Calculated properties

GW (G0W0@LDA) predicts that cubic perovskite F3RbZn (ε_biax = +1% in the (110) plane) has a computed direct gap Eg,dir of 8.668 eV.
GGA-PBEsol gives AlCuRh (P3m1) a volume per atom of 13.2 A^3/atom.
GGA-PBE predicts that GeO4Sn (Cmmm) (ε_biax = +1.5% in the (010) plane) (remark: without LO-TO splitting) has a maximum zone-center phonon frequency (no LO-TO splitting) of 721 cm⁻¹.
GGA-PBEsol predicts that Fe3Ni2 (C2/m) (ε_biax = -1.2% in the (100) plane) has a volume per atom of 10.8 A^3/atom.
GGA-PBE predicts that C2SiSn (R3m) has a directionally averaged hole effective mass (harmonic mean) of 0.407 m₀.
GGA-PBEsol gives AuBrGaN (R3m) a ΔEf of 0.15 eV atom⁻¹.
GGA-PBEsol gives In2NP (P-6m2) an average vF of 2.294 10⁵ m/s.
GGA-PBEsol predicts that CaIPSr (Pmm2) (pressure: 3 GPa) (remark: doubtful) has an average high-frequency dielectric constant of 5.073.
GGA-PBEsol gives chalcopyrite InLiTe2 a ΔEf of -0.58 eV atom⁻¹.
GGA-PBEsol gives NbO10Ta3 (Pmm2) a computed electronic band gap of 1.75 eV.
GGA-PBE gives HfTiCSi (R3m) (+3% biaxial strain in the (0001) plane) a DOS near EF (about ±0.2 eV) of 0.469 states/eV per atom, an average vF of 4.391 10⁵ m/s, an energy relative to the unstrained structure of 16.95 meV atom⁻¹ and a mean in-plane stress (negative in compression) of 6.402 GPa.
PBE+U gives GdPtSi2 (Immm) an a of 4.305 angstrom, a lattice parameter b of 8.535 angstrom and a lattice constant c of 16.07 angstrom.
GGA-PBE predicts that AlAsGaSb (R3m) (remark: doubtful: the gap is so narrow that the bands may be inverted) has a me* of 0.05 m₀.
GGA-PBE predicts that AgCrTe2 (R3m) (ε_biax = +2% in the (0001) plane) has a strain component in the direction normal to (0001) of -1.838 %.
PBE+U gives V4Al6O15 (P1) a ΔEf of -2.91 eV atom⁻¹.
GGA-PBEsol gives CdPb3SeTe3 (Pmmm) a volume per atom of 30.6 A^3/atom.
GGA-PBEsol gives N8Si3Zr3 (R3) (ε_biax = +2.4% in the (0001) plane) a volume per atom of 12.1 A^3/atom.
GFN1-xTB (tight binding) predicts that Mo4SSe7 (Pm) (-2.4% uniaxial strain along [100]) (remark: doubtful: it relaxed to a cell whose proportions differ from the given one's by over 8%) has a directionally averaged hole effective mass (harmonic mean) of 1.292 m₀, an energy relative to the unstrained structure of 4.552 meV atom⁻¹ and a tension-positive uniaxial stress of -3.109 GPa.
GGA-PBEsol predicts that wurtzite GaSb (P63mc) (remark: without LO-TO splitting) has a maximum zone-center phonon frequency (no LO-TO splitting) of 221 cm⁻¹. In experiments on GaSb (F-43m), the highest zone-centre phonon is 226 cm⁻¹ (by Raman scattering, on a bulk sample).
GGA-PBEsol predicts that N3VW2 (P-6) (same cell size and shape as Ta2VN3) has a DOS near EF (about ±0.2 eV) of 0.805 states/eV per atom.
revPBE+D3(BJ) gives theta-Al2O3 (C2/m) (ε_biax = +1% in the (001) plane) a volume per atom of 9.5 A^3/atom. In experiments on unstrained Al2O3 (C2/m), the volume is 9.37 Å³/atom (diffraction).
GFN1-xTB (tight binding) gives In4N5Y (I4/m) (ε_biax = -0.75% in the (001) plane) a volume per atom of 7.4 A^3/atom.
GGA-PBE predicts that Ba3HfO9Ti2 (P4mm) (ε = -3% along [001], all other strain components zero) has an average distance from each atom to its closest neighbor of 2.161 angstrom, a min. Hf–1NN distance of 2.044 angstrom and a d_max from Hf to its first coordination shell of 2.102 angstrom.
PET-MAD-S 1.6 (machine-learned potential) gives Cd2STe (P3m1) (P3m1 order with 38% unlike pairs) a total energy with respect to the P3m1 configuration with 25% unlike-atom pairs of 1.111 meV atom⁻¹.